DFT results

1. half-Heusler HfPtGe [F-43m], +1% biaxial strain in the (110) plane: PBEsol bulk modulus 156 GPa
2. delafossite copper gallium oxide, +3.6% [0001] uniaxial strain: GW (G0W0 from PBE) calculated smallest direct gap 2.699 eV [measured: unstrained CuGaO2 (Pna21): band gap 1.47 eV (powder, diffuse reflectance absorption edge)]
3. ordered In0.5Al0.5P [P-4m2, no. 115]: PET-OMat-S (machine-learned potential) mean lattice thermal conductivity at 300 K 34.46 W/(m K), lattice thermal conductivity across the c axis at 300 K 38.81 W/(m K), lattice thermal conductivity along the c axis at 300 K 25.75 W/(m K), mean lattice thermal conductivity at 300 K with a single isotope of each element 34.55 W/(m K)
4. GaAl2N3 [I4/mmm, no. 139], +1% [100] uniaxial strain: PBEsol lowest optical phonon at the zone centre (negative if imaginary) 199.6 cm⁻¹, mean lattice thermal conductivity at 300 K 24.99 W/(m K), lattice thermal conductivity across the c axis at 300 K 28.53 W/(m K), mean lattice thermal conductivity at 300 K with a single isotope of each element 25.13 W/(m K)
5. marcasite ruthenium diphosphide: GW (G0W0 from PBE) calculated band gap 0.9 eV [measured: optical gap 0.8 eV (single crystal, 298 K, contains 0.85 wt% Sn from flux, optical absorption edge)]
6. WIr2Cu [P4/mmm, no. 123]: LDA density of states within about 0.2 eV of the Fermi level 0.787 states/eV per atom, mean Fermi velocity 5.307 10⁵ m/s
7. wurtzite zinc sulfide [P63mc, no. 186]: PBEsol on HSE06 bands+SOC electron mobility at 300 K (mean over directions) 453.7 cm²/(V s), electron mobility at 300 K (in the basal plane) 446.4 cm²/(V s), electron mobility at 300 K (along c) 468.3 cm²/(V s), hole mobility at 300 K (mean over directions) 41.02 cm²/(V s), hole mobility at 300 K (in the basal plane) 46.03 cm²/(V s), hole mobility at 300 K (along c) 30.99 cm²/(V s) [measured: ZnS (phase not stated): electron mobility 0.0165 m²/(V s), or 165 cm²/(V s) (300 K, pure), hole mobility 10 cm²/(V s) (300 K, high-purity), hole mobility 10 cm²/(V s) (single crystal, 300 K); ZnS (wurtzite, P63mc): electron mobility 165 cm²/(V s) (along c, drift mobility); ZnS (α, wurtzite, P63mc): electron mobility 165 cm²/(V s) (in the basal plane)]
8. AlB2-type ScB2 [P6/mmm]: LDA density of states within about 0.4 eV of the Fermi level 0.291 states/eV per atom
9. antiperovskite La3AlN [Pm-3m, no. 221]: r2SCAN density 5.746 g/cm³, mean distance to the nearest neighbour 2.759 Å, lattice constant a 5.095 Å, mean distance from the Al site to its 12 nearest neighbours 3.603 Å [measured: a = 5.095 Å (X-ray powder diffraction)]
10. TiAl2Ru3 [P4/mmm, no. 123]: PBEsol density of states within about 0.2 eV of the Fermi level 0.659 states/eV per atom, shear modulus (Hill average) 109.6 GPa, Young's modulus (Hill average) 282.7 GPa, elastic constant C11 373.6 GPa, elastic constant C12 145.1 GPa, elastic constant C13 152.7 GPa
11. NiPtAl2 [P4/mmm, no. 123]: PET-OMAD-S (machine-learned potential) volume 13 Å³ per atom
12. NaInO2 (sodium indate) [R-3m, no. 166], ε_biax = +1.2% in the (0001) plane: AM05 calculated smallest direct gap 2.064 eV [measured: unstrained NaInO2 (rhombohedral delafossite, R-3m): band gap 3.9 eV (powder, diffuse reflectance spectroscopy)]